First-principles data

## IrO₂ in P4₂/mnm, #136, -2% axial strain in the [001] direction
DFT (PBEsol) results
cell volume per atom: 10.5 Å³ per atom
observed: unstrained IrO2 (P42/mnm): volume 10.68 Å³/atom (diffraction)